Computed values

Q: What does SevenNet-l3i5+D3(BJ) (machine-learned potential) give for tetradymite-type Sb2SeTe2 (+1% biaxial strain in the (0001) plane)?
A: The energy relative to the unstrained structure is 0.970 meV atom⁻¹ and the half-trace of the in-plane stress tensor (compression negative) is 0.519 GPa.

Q: What does MACE-MPA-0 (machine-learned potential) give for NiAgAl2 (space group R3m)?
A: The volume is 15 Å3/atom.

Q: What does DFT-PBEsol give for Cd2ZnS2Se (space group I-4m2)?
A: The volume is 24 Å3/atom.

Q: What does HSEsol give for wurtzite aluminum nitride (space group P63mc) (at 9 GPa)?
A: The calculated VBM–CBM gap is 5.7 eV.
When AlN (hexagonal, P63mc) at ambient pressure is measured, the band gap is 6.28 eV (0 K).

Task: estimate the DFT (LDA) result for NbNF (space group Pmn21) (remark: doubtful: it includes the strain energy of another functional's geometry).
Answer: ΔEf -1.9 eV atom⁻¹

Q: What does DFT-PBE give for WV3Se6Te2 (space group P3m1) (remark: doubtful: it includes the strain energy of another functional's geometry)?
A: The ΔEf is -0.5 eV atom⁻¹.

Task: estimate the r²SCAN+rVV10 result for half-Heusler YNiBi (space group F-43m) (-1.5% biaxial strain in the (001) plane).
Answer: volume 22 Å3/atom

Task: estimate the PET-OMat-S (machine-learned potential) result for the Ca-In compound CaIn2 (space group P63/mmc) (+0.5% biaxial strain in the (10-10) plane).
Answer: volume 28 Å3/atom

Q: What does HSE06@PBE give for forsterite (magnesium orthosilicate) (+1.5% uniaxial strain along [100], other dimensions held)?
A: The calculated Eg (direct) is 6.645 eV.
Experimentally, unstrained Mg2SiO4 (Pnma) has an optical gap of 8.4 eV (optical absorption and reflectivity).

Task: estimate the DFT-PBEsol result for a 2D form of indium gallium selenide InGaSe2 (+0.75% biaxial strain in its plane).
Answer: calculated Eg (direct) 1.627 eV

Q: What does DFT-PBE give for YScInAlO6 (space group R3) (+3% uniaxial strain along [1-100], other dimensions held)?
A: The electron effective mass m* is 0.44 m0.

Q: What does DFT-r2SCAN give for the silver vanadium antimonide AgV2Sb3 (space group P-4m2)?
A: The DOS within ~0.2 eV of EF is 0.317 states/eV per atom, the spin polarization near the Fermi level is -14.38 % and the maximum site-projected spin moment is 1.320 μB.

Q: What does DFT-PBEsol give for the strontium zirconium titanium oxide Sr3ZrTi2O9 (space group P-3m1) (+0.75% shear strain between [11-20] and [0001])?
A: The calculated VBM–CBM gap is 2.2 eV.

Task: estimate the PET-MAD-S 1.6 (machine-learned potential) result for NbMoCN (space group P3m1) (+2.4% biaxial strain in the (0001) plane, other dimensions held).
Answer: energy relative to the unstrained structure 25.60 meV atom⁻¹ and half-trace of the in-plane stress tensor (compression negative) 15.07 GPa

Q: What does rigid-ion Morse (force field) give for SnSiO4 (space group Cmmm) (+0.5% biaxial strain in the (010) plane)?
A: The energy relative to the unstrained structure is 1.065 meV atom⁻¹ and the half-trace of the in-plane stress tensor (compression negative) is 3.356 GPa.

Task: estimate the Stillinger-Weber (force field) result for the cadmium zinc telluride CdZnTe2 (space group R3m).
Answer: lowest optical phonon frequency at Γ (imaginary shown as negative) 54.03 cm-1

Task: estimate the DFT-PBEsol result for the calcium zirconium carbide CaZrC4 (space group P-1).
Answer: volume 13 Å3/atom

Task: estimate the EAM (force field) result for the Co-Pt-Ni compound Co3Pt2Ni3 (space group P4mm).
Answer: volume 12 Å3/atom

Q: What does DFT-PBE give for cubic lanthanum aluminate (space group Pm-3m) (+2% biaxial strain in the (111) plane)?
A: The calculated Eg (direct) is 3.310 eV.
Experiment gives unstrained LaAlO3 (perovskite, R-3c) a band gap of 5.6 eV.

Task: estimate the PET-OMat-S (machine-learned potential) result for Zr4CAs4 (space group I4/mmm) (-3.6% biaxial strain in the (001) plane, other dimensions held).
Answer: energy relative to the unstrained structure 44.51 meV atom⁻¹ and half-trace of the in-plane stress tensor (compression negative) -8.047 GPa

Task: estimate the MS2 result for the lithium silver palladium hydride LiAg3Pd2H4 (space group Amm2) (+2% uniaxial strain along [100]).
Answer: DOS within ~0.2 eV of EF 0.125 states/eV per atom

Task: estimate the DFT-r2SCAN result for the rubidium nickel fluoride Rb2NiF5 (space group Cmcm).
Answer: magnetic moment per atom 0.1 μ_B/atom

Q: What does optB88-vdW give for the tungsten vanadium rhenium sulfide WV2ReS8 (space group P-6m2)?
A: The DOS within ~0.4 eV of EF is 0.451 states/eV per atom, the spin polarization near the Fermi level is -10.38 % and the maximum site-projected spin moment is 0.741 μB.

Q: What does MACE-MPA-0 (machine-learned potential) give for the zirconium hafnium oxide ZrHfO4 (space group C2/m)?
A: The lowest optical phonon frequency at Γ (imaginary shown as negative) is 67.40 cm-1.